First-principles data

## ScYAl2O6 (P-3m1), +1.6% biaxial strain in the (11-20) plane
DFT (PBEsol) results
a: 3.358 Å
lattice parameter c: 11.63 Å
crystallographic density Dx: 4.213 g/cm^3
mean NN distance: 1.936 Å
d_min(O–first shell): 1.856 Å
largest O–ligand distance in the first coordination shell: 1.940 Å

## Si2GeC (P-4m2)
DFT (PBE) results
V/N: 15.4 Å3/atom

## Hg2STe (P3m1)
DFT (PBEsol) results
isotropic shear modulus μ (Hill approximation): 12.65 GPa
E_Hill: 34.87 GPa
C11: 63.96 GPa
C12: 41.05 GPa
C13: 34.17 GPa
C33: 82.37 GPa

## hcp Pd (P63/mmc)
DFT (PBE) results
remark: without LO-TO splitting
top zone-centre optical mode: 206 cm^-1

## Sc2PBr2Cl (Pmmm)
DFT (PBE) results
V/N: 24.9 Å3/atom

## AlRu2Mo (Fm-3m), at the lattice parameters of TaRu2Al
r2SCAN meta-GGA results
density of states N(E) averaged over approximately EF ± 0.2 eV: 0.994 states/eV per atom
mean Fermi speed: 2.369 10⁵ m/s

## Li2LaV2O7 (I4/mmm)
PBE+U results
largest atomic spin magnetic moment: 0.580 μ_B

## SnPbCTe (R3m)
rev-vdW-DF2 results
V/N: 25.0 Å3/atom

## AlFeLa2O6 (Fm-3m)
DFT (PBEsol) results
V/N: 10.7 Å3/atom

## ordered Ge2.5Si0.5N4 (F-43m), +1% [001] uniaxial strain
DFT (PBE) results
V/N: 10.0 Å3/atom

## Ti2ZrHf2N5 (Cm), +2.4% biaxial strain parallel to (010)
PET-OMat-S (machine-learned potential) results
strain energy: 19.40 meV per atom
average in-plane stress (tensile positive): 10.99 GPa

## AlGa2P3 (I-4m2)
DFT (PBE) results
incompressibility: 79 GPa

## AlCu2Ag (F-43m), pressure: 1.5 GPa
EAM (force field) results
V/N: 14.3 Å3/atom

## wurtz-stannite GaCd2AgS4
SCAN results
remark: doubtful: the cell isn't fully relaxed
V/N: 23.3 Å3/atom
experimental value: volume = 23.30 Å³/atom (293 K, diffraction)

## ordered GaSe0.5S0.5 (R3m)
DFT-LDA results
calculated minimum direct energy gap: 0.871 eV

## Al8AsPSb6 (Amm2), under +3.6% shear between [001] and [100]
PET-OMat-S (machine-learned potential) results
strain energy: 4.405 meV per atom
shear stress σs: 1.419 GPa